C6H2BrF3 (Pc): theory against experiment

### Volume
| source | value | notes |
|---|---|---|
| r2SCAN+rVV10 | 12.43 Å³/atom | calculated |
| lab | 13.63 Å³/atom | 270 K, diffraction |
| lab | 13.12 Å³/atom | 120 K, diffraction |